Computed values

Bi2O2S [I4/mmm]
functional: PBEsol
computed lowest direct band-gap energy E_dir: 1.594 eV

(100)-oriented ordered LiBiSe1.5S0.5 surface [Imm2], 14.0 Å thick film
functional: PBE0@PBE
computed lowest direct band-gap energy E_dir: 1.861 eV

gallium orthotantalate [I41/amd]
functional: HSE06@PBE
computed lowest direct band-gap energy E_dir: 5.737 eV

KNaTe [Pnma]
functional: PBE0@PBE
computed lowest direct band-gap energy E_dir: 3.350 eV

InGa2Al3Sb6 [C2], (100) surface, 13.3 Å film
functional: PBE
computed lowest direct band-gap energy E_dir: 0.748 eV

(11-20)-oriented AuAsTe2 surface [P3m1], 7.0 Å thick film
functional: PBE
remark: doubtful: the gap is so narrow that the bands may be crossed or inverted
computed lowest direct band-gap energy E_dir: 0.126 eV

1T-stannic selenide [P-3m1], 2D sheet, layer count 4
functional: HSEsol
computed lowest direct band-gap energy E_dir: 1.496 eV
measured: bulk SnSe2 (CdI2 type, P-3m1): smallest direct gap = 1.97 eV (single crystal, 77 K, allowed direct transitions, optical absorption edge)

Rh2S3 [R-3c], (0001) surface, 7.9 Å film
functional: PBE
computed lowest direct band-gap energy E_dir: 0.470 eV
measured: bulk Rh2S3 (orthorhombic, Pbcn): band gap = 0.8 eV (thermal gap)

(111)-oriented elemental silicon surface, H-terminated 15.8 Å slab
functional: HSE06
computed lowest direct band-gap energy E_dir: 2.381 eV
measured: bulk Si (Fd-3m): smallest direct gap = 3.4 eV (298 K, at Γ)

(11-20)-oriented GaAlO3 surface [R3c], 4.9 Å thick film
functional: HSE06@PBE
computed lowest direct band-gap energy E_dir: 3.519 eV
measured: GaAlO3 (alloy, R-3c): band gap = 6.45 eV (film, XPS energy-loss onset)

(110)-oriented zinc blende mercury(II) selenide surface [F-43m], 11.1 Å thick film
functional: HSE06
computed lowest direct band-gap energy E_dir: 0.944 eV
measured: bulk HgSe (F-43m): band gap = 0.0 eV (zero-gap material)

WSSe [R3m], sheet, 3 layers
functional: HSE06@PBE
computed lowest direct band-gap energy E_dir: 1.226 eV
measured: WSSe (alloy, P63/mmc): optical gap = 1.77 eV (1 layer, micro-photoluminescence peak)